Simulation summary

Task: estimate the DFT-PBEsol result for AlIn2N3(010) [Imm2, no. 44] (15.2 Å film).
Answer: CBM depth below vacuum 4.6 eV

Q: What does HSE06@PBE give for ferroelectric LN(11-20) [R3c, no. 161] (5.2 Å film)?
A: The CBM depth below vacuum is 2.7 eV.
As measured, LiNbO3 (R3c) has an electron affinity of 1.5 eV.

Q: What does DFT-PBE give for ordered GaAs0.5Sb0.5(11-20) [P3m1, no. 156] (8.5 Å film)?
A: The CBM depth below vacuum is 3.8 eV.

Q: What does HSE06@PBE give for wurtzite zinc(II) oxide(10-10) (5.6 Å film)?
A: The CBM depth below vacuum is 4.4 eV.
Measurements on the (10-10) surface of ZnO (P63mc) find an electron affinity of 4.6 eV ((10-10) face).

Task: estimate the SCAN result for a sheet of WSe2.
Answer: CBM depth below vacuum 3.6 eV

Q: What does DFT-PBE give for Si2Sn(101) [I41/amd, no. 141] (12.0 Å film, hydrogen-capped)?
A: The CBM depth below vacuum is 3.8 eV.

Task: estimate the PW91 result for the (110) surface of HfSiO4 [I41/amd] (9.3 Å film).
Answer: CBM depth below vacuum 3.4 eV

Task: estimate the HSE06@PBE result for PbS2Sn(10-10) [R-3m, no. 166] (8.3 Å film).
Answer: CBM depth below vacuum 3.9 eV

Task: estimate the DFT-HSE06 result for a (100)-cut slab of HfO2 (hafnium dioxide) (about 9 Å thick, with Sn for the outermost Hf).
Answer: CBM depth below vacuum 4.5 eV

Task: estimate the PBE+D3(BJ) result for a 2D sheet of MoSeTe [P63mc, no. 186] (2 layers) (remark: doubtful).
Answer: CBM depth below vacuum 4.7 eV

Task: estimate the HSE06+D3(BJ) result for delafossite copper indium oxide(11-20) (10.1 Å film).
Answer: CBM depth below vacuum 3.9 eV

Task: estimate the DFT-PBE result for the (010) surface plane of Ta2O5 (tantalum(V) oxide) [Cmmm, no. 65] (13.1 Å film).
Answer: CBM depth below vacuum 4.6 eV
In the lab, Ta2O5 (phase not stated) shows an electron affinity of 3.3 eV.

Task: estimate the DFT-PBE result for a 2D sheet of MoSSe (remark: doubtful).
Answer: CBM depth below vacuum 3.7 eV

Task: estimate the HSE06@PBE result for 2H-carborundum(11-20) (9.2 Å film, hydrogen-capped).
Answer: CBM depth below vacuum 1.9 eV

Q: What does DFT-PBE give for SSeTeZn3(11-20) [P3m1, no. 156] (8.2 Å film)?
A: The CBM depth below vacuum is 3.8 eV.

Task: estimate the DFT-HSE06 result for a 2D sheet of PtSe4Sn [P2/c, no. 13] (2 layers).
Answer: CBM depth below vacuum 4.7 eV